DFT results

AgGaO2 (space group Pna21)
functional: r²SCAN
a-axis lattice constant: 5.526 Å
unit-cell edge length b: 7.177 Å
c lattice constant: 5.527 Å
ρ: 6.352 g cm⁻³
average nearest-neighbour interatomic distance: 1.963 Å
minimum distance from Ga to its nearest neighbors: 1.843 Å
experiment: a = 5.562, b = 7.147, c = 5.469 Å (293 K, diffraction, on the paper's own axes)

Ta2SnO6 (space group C2/m), -2.4% biaxial strain in the (001) plane
functional: r²SCAN
a-axis lattice constant: 9.776 Å
unit-cell edge length b: 3.760 Å
c lattice constant: 7.557 Å
ρ: 7.503 g cm⁻³
average nearest-neighbour interatomic distance: 1.941 Å
minimum distance from Sn to its nearest neighbors: 2.481 Å

LuAlH6 (space group R-3m), under 8 GPa pressure
functional: HSE
a-axis lattice constant: 5.960 Å
c lattice constant: 5.776 Å
ρ: 5.832 g cm⁻³
average nearest-neighbour interatomic distance: 1.737 Å
minimum distance from Lu to its nearest neighbors: 2.161 Å
longest center-to-vertex distance in the Lu coordination polyhedron: 2.218 Å

DyCuPb (space group P63mc)
functional: GGA-PBEsol
a-axis lattice constant: 4.555 Å
c lattice constant: 7.331 Å
ρ: 10.92 g cm⁻³
average nearest-neighbour interatomic distance: 2.791 Å
experiment: a = 4.571, c = 7.345 Å (X-ray diffraction)

Ba3SSe2 (space group P-3m1), +1% equibiaxial strain in (11-20)
functional: HSE
a-axis lattice constant: 4.659 Å
c lattice constant: 11.47 Å
ρ: 4.675 g cm⁻³
average nearest-neighbour interatomic distance: 3.270 Å
minimum distance from Se to its nearest neighbors: 3.306 Å
longest center-to-vertex distance in the Se coordination polyhedron: 3.331 Å

WMnFeAl (space group F-43m)
functional: GGA-PBEsol
a-axis lattice constant: 5.800 Å
ρ: 10.95 g cm⁻³
average nearest-neighbour interatomic distance: 2.512 Å

Mo2Al3 (space group I4/mmm), -2.4% equibiaxial strain in (001)
functional: r²SCAN
a-axis lattice constant: 3.247 Å
c lattice constant: 14.11 Å
ρ: 6.093 g cm⁻³
average nearest-neighbour interatomic distance: 2.661 Å
minimum distance from Al to its nearest neighbors: 2.643 Å
longest center-to-vertex distance in the Al coordination polyhedron: 2.989 Å

La3AuN3 (space group P4/mmm)
functional: r²SCAN
a-axis lattice constant: 3.767 Å
c lattice constant: 9.108 Å
ρ: 8.424 g cm⁻³
average nearest-neighbour interatomic distance: 2.343 Å
minimum distance from N to its nearest neighbors: 2.093 Å
longest center-to-vertex distance in the N coordination polyhedron: 2.664 Å